Crystal & Symmetry & Case & Theory & Remark & Result & experiment \\
\hline
tetragonal RuTi3 & No. 123 & - & DFT (PBEsol) & - & mean density of states in a window of roughly ±0.4 eV centred on EF 1.173 states/eV per atom & - \\
rhombohedral AsCaLaSe(11-20) surface & No. 160 & 12.8-Å-thick slab & optB88-vdW & - & electron affinity 3.25 eV & - \\
trigonal Al2Co3Hf & No. 164 & Hf_Al[0] (next to 3 Al, 8 Co and 3 Hf), 36-atom host supercell, chemical potentials taken from the elemental phases & r2SCAN meta-GGA & - & formation enthalpy 0.66 eV & - \\
monoclinic Ga3Pd2Y2 & No. 12 & Pd_Y[0], 28-atom host supercell, chemical potentials taken from the elemental phases & MS-B86bl & doubtful: it includes the strain energy of another functional's geometry & formation enthalpy 1.38 eV & - \\
chalcopyrite CuInS2 & I-42d & - & r²SCAN0 & - & computed widest band gap in the vicinity of the Fermi level 2.260 eV; computed highest occupied to lowest unoccupied eigenvalue gap 2.260 eV & band gap 1.5 eV (optical absorption and thermoreflectance) \\
orthorhombic GeNiW & No. 62 & - & HSE06 hybrid DFT & - & formation energy per atom -0.04 eV per atom & - \\
rhombohedral Hf3NbO & No. 166 & - & DFT (PBEsol) & - & V/N 17.1 Å³/atom & - \\
monoclinic As2Ga5N3 & No. 5 & - & r2SCAN meta-GGA & - & V/N 15.2 Å³/atom & - \\
monoclinic HfPtSe8Zr2 & No. 10 & Te_Se (next to 2 Pt and 1 Zr), 1/16 substitution & rev-vdW-DF2 & - & substitution energy E_sub 0.34 eV & - \\
TaW2 & I4/mmm & Mo substituting for W, 1 in 18 & DFT (PBEsol) & - & mean density of states in a window of roughly ±0.4 eV centred on EF 0.416 states/eV per atom & - \\
orthorhombic AsNi2Sn & No. 59 & Cd_Sn, 1/8 substitution & rVV10 & - & mean density of states in a window of roughly ±0.4 eV centred on EF 0.533 states/eV per atom & - \\
triclinic AsBiMnO5 & No. 2 & Ni_Mn, 1/4 substitution & r2SCAN meta-GGA & - & cell length a 5.329 Å; b 6.860 Å; unit-cell parameter c 6.900 Å; ⟨dNN⟩ (dopant site, 6-fold coordination) 2.090 Å; volume change per atom -1.571 % & - \\